Simulation summary

Pt2Al3 in P-3m1 | PET-OMat-S (machine-learned potential) | formation energy -1.0 eV atom⁻¹ [expt.: formation enthalpy = -475 kJ/mol (quoted from the de Boer and Pretorius compilations)]